[GFN1-xTB (tight binding)] W₂Mo₂Se₇Te [Pm], (001)-plane biaxial strain: +2%: calculated direct band gap = 1.088 eV
[MACE-MPA-0 (machine-learned potential)] Ge₃Si₃N₈ [P31c], (0001)-plane biaxial strain: +3%: strain energy = 23.38 meV/atom, average in-plane stress (σxx + σyy)/2 (tensile > 0) = 10.38 GPa
[DFT (LDA)] AlIn3PSb3 [R3m]: lowest optical phonon frequency at Γ (imaginary shown as negative) = 42.18 cm⁻¹
[DFT (PBEsol)] cubic cesium lead bromide [Pm3̄m], under +5.4% shear between [110] and [001]: average nearest-neighbour interatomic distance = 3.161 angstrom, shortest Pb–X distance (X in the first shell) = 2.934 angstrom, distance from Pb to its farthest first-shell neighbor = 2.934 angstrom
[DFT (PBE)] PTO (PbTiO₃) [R3m], -2% uniaxial deformation along [0001]: average volume per atom = 13 Å3/atom; vs observed: unstrained PbTiO3 (P4mm): volume = 12.63 Å³/atom (diffraction)
[MACE-MPA-0 (machine-learned potential)] MnFe₂Co₂ [Fmmm] (remark: doubtful: it relaxed to a cell whose proportions differ from the given one's by over 8%): formation energy = 0.0 eV atom⁻¹
[PBE+D3(BJ)] W₂Ti₂S₇Se [Pm]: formation energy = -1.0 eV atom⁻¹
[DFT (PBEsol)] cesium platinide (Cs₂Pt) [P6₃/mmc]: c lattice constant = 7.659 angstrom, density ρ = 7.204 g cm⁻³